Simulation summary

Q: What does PET-OMat-S (machine-learned potential) give for Ni3In (Pm-3m)?
A: The cell volume per atom is 13 Å3/atom.

Q: What does N12 give for Ag2P2O7 (C2/m)?
A: The cell volume per atom is 13 Å3/atom.

Q: What does DFT-PBEsol give for MgCd2Be2Te5 (I-4m2)?
A: The cell volume per atom is 29 Å3/atom.

In the lab, PbSe (Fm-3m) shows a volume of 28.67 Å³/atom (298 K, diffraction).
Q: What does DFT (LDA) give for PbSe (P3m1)?
A: The cell volume per atom is 28 Å3/atom.

Task: estimate the DFT-PBEsol result for Y5B (C2/m).
Answer: cell volume per atom 27 Å3/atom

Q: What does GFN1-xTB (tight binding) give for InGa4As5 (I-4)?
A: The cell volume per atom is 24 Å3/atom.

Task: estimate the PET-OMat-S (machine-learned potential) result for SrCa5O6 (C2/m).
Answer: cell volume per atom 15 Å3/atom

Q: What does Stillinger-Weber (force field) give for Cd3Hg2S4Te (R3m)?
A: The cell volume per atom is 26 Å3/atom.